First-principles data

Calculations on the point defect Fe_Mn[0] in intermetallic MnFe2Al [I4/mmm, No. 139] (periodic cell with 32 atoms) with PBEsol yield a total spin moment m_s of the cell of 1.033 μ_B and a largest atomic spin magnetic moment of 2.299 μ_B.
Calculations on the (100) surface of ZrGa3 [I4/mmm] (5.9 Å film) with SevenNet-l3i5 (machine-learned potential) yield a surface energy γ of 1.3 J/m².
With r2SCAN, we obtain for rhombohedral silver antimony telluride a mean density of states in a window of roughly ±0.4 eV centred on E_F of 0.193 states/eV per atom.
Calculations on a MnP-type platinum monogermanide(100) slab [Pnma, No. 62] (film thickness 8.7 Å) with PBE yield a mean density of states in a window of roughly ±0.2 eV centred on E_F of 0.451 states/eV per atom.
With vdW-DF-cx, we obtain for Cu2PtWO6 (copper platinum tungsten oxide) [R-3, No. 148] a calculated occupied-unoccupied gap of 0.168 eV.
Calculations on a Ti2CN(11-20) slab [R-3m, No. 166] (film thickness 4.5 Å) with r2SCAN yield a surface energy γ of 3.6 J/m².
With PBE, we obtain for an intermetallic Ta2Mo(001) slab [Fmmm, No. 69] (film thickness 13.6 Å) a calculated band gap of 0.0 eV.
With HSE06@PBE, we obtain for the (100) surface of monoclinic InGaO3 [C2/m] (19.4 Å film) an E_vac − E_CBM of 4.8 eV.
Calculations on Ge substituting for Sb in BiSbTe3 [R3m] (1 in 7) with PBE+D3(BJ) yield a unit cell dimension a of 4.301 Å, a lattice parameter c of 30.18 Å, an average bond length at the dopant site (6 nearest neighbors) of 3.062 Å and a volume change per atom of -0.748 %.
Measurements on CuTe2Cl (P21/c) find a volume of 27.39 Å³/atom (diffraction). Calculations on CuTe2Cl [P21/c, No. 14] with PET-OMat-S+D3(BJ) (machine-learned potential) yield a mean atomic volume of 25 A^3/atom.
With LDA, we obtain for P substituting for O (2-fold site) in ZnWO4 [P2/c] (1 in 16) a total spin moment m_s of the cell of 1 μ_B and a largest atomic spin magnetic moment of 0.552 μ_B.
Calculations on the (100) surface of B11 TiAg [P4/nmm] (4.3 Å film) with PBEsol yield an average nearest-neighbor distance of 2.681 Å, a vertical distance between the film's topmost and bottommost nuclei of 2.975 Å and a minimum nearest-neighbour distance of 2.463 Å.
With PET-OMAD-S (machine-learned potential), we obtain for an intermetallic TaW(010) slab [Cmmm, No. 65] (film thickness 4.6 Å) a surface energy γ of 2.9 J/m².
Calculations on a sheet of β-InSe [P63/mmc] (3 layers) with PBE+D3(BJ) yield an ionization energy of 5.5 eV.
Calculations on Ba2HfRuO6 [P4/mmm] with SevenNet-0 (machine-learned potential) (remark: not the ground state) yield a formation energy from the elements of -2.6 eV per atom.
With PBE, we obtain for Cu substituting for Ti in HfZr2TiO8 [Pm] (1 in 4) a unit cell dimension a of 5.665 Å, a cell length b of 3.371 Å, a lattice parameter c of 6.444 Å, an average bond length at the dopant site (7 nearest neighbors) of 2.171 Å and a volume change per atom of 1.238 %.